Simulation summary

compound, space group, system, method, Pourbaix decomposition energy at pH 7 and 1.23 V [eV atom⁻¹], atomic fraction lost to dissolution or gas evolution at pH 7 and 1.23 V (excluding O and H) [%], "V(O-containing solid products)/V(parent) at pH 7, E = 1.23 V"
K-struvite (KMgPO₄·6H₂O), -, pH: 7, "a Pourbaix diagram (r²SCAN+rVV10, with tabulated energies of ions and oxides)", 0.01, 44, 0.4
cubic perovskite ZrBaO₃, -, pH: 7, "a Pourbaix diagram (r²SCAN, with tabulated energies of ions and oxides)", 0.23, 50, 0.5
Mn3Co3Ga2, R3m, pH: 7, "a Pourbaix diagram (r²SCAN, with tabulated energies of ions and oxides)", 3.89, 0.00, 2.2